First-principles data

[SevenNet-l3i5 (machine-learned potential)] Pb2NbRuO6 (P4/mmm): lowest zone-center optical phonon frequency (negative if imaginary) = -82.65 cm^-1
[DFT (r2SCAN)] trigonal C2Mo3O4Ti3 (P-3m1): enthalpy of formation = -1.10 eV atom⁻¹
[DFT (r2SCAN)] orthorhombic AgBiCl2S (Cmcm): electron effective mass = 0.38 m_0
[Stillinger-Weber (force field)] ZnTe (zinc telluride): B0 = 51 GPa [experiment: bulk modulus = 51 GPa]
[optB88-vdW] cubic AgBa2Sb (Fm-3m), under biaxial strain of +3% in the (001) plane, other dimensions fixed: E_strain = 15.15 meV/atom, ⟨σ∥⟩ (tension positive) = 2.060 GPa
[DFT (PBEsol)] orthorhombic AlGa2InSb4 (Pmm2), (001) biaxial strain, ε = -0.8%: E_strain = 0.975 meV/atom, ⟨σ∥⟩ (tension positive) = -0.621 GPa
[r2SCAN+rVV10] tetragonal H2MgNi (P4/mmm), (001) biaxial strain, ε = +3%: calculated band gap = 0.00 eV
[DFT (PBE)] BaFe2PbO6 (P4/mmm), -1.6% biaxial strain in the (001) plane: cell volume per atom = 12.0 Å³ per atom
[DFT (PBE)] tetragonal N2TaZr (P4/mmm): enthalpy of formation = -1.30 eV atom⁻¹
[PBE+D3(BJ)] rhombohedral Ba2N (dibarium nitride) (R-3m): electronic DOS in a window of about ±0.2 eV centered on the Fermi energy = 0.643 states/eV per atom, mean Fermi velocity ⟨vF⟩ = 2.772 10⁵ m/s
[DFT (PBE)] GaB5P6 (Cm), -0.75% biaxial strain in the (001) plane: cell volume per atom = 12.9 Å³ per atom
[DFT-LDA] monoclinic B3Fe2W (C2/m): net spin moment = 0.27 μ_B/atom
[DFT (PBEsol)] tetragonal PPbPt2Y (P4/nmm): enthalpy of formation = -0.65 eV atom⁻¹
[DFT (PBEsol)] cubic CdIn4MgO8 (F-43m), [110] axis strained uniaxially by -3% (remark: doubtful): directionally averaged hole effective mass (harmonic mean) = 2.886 m_0
[rSCAN] defect chalcopyrite manganese thiogallate, in the ferromagnetic phase: calculated band gap = 1.71 eV [experiment: MnGa2S4 (I-4): band gap = 3.47 eV (single crystal, in the basal plane, spectroscopic ellipsometry)]
[PET-OMat-S (machine-learned potential)] orthorhombic Pb4S3Se (Cmmm) (remark: without LO-TO splitting): highest Γ-point phonon frequency = 209 cm^-1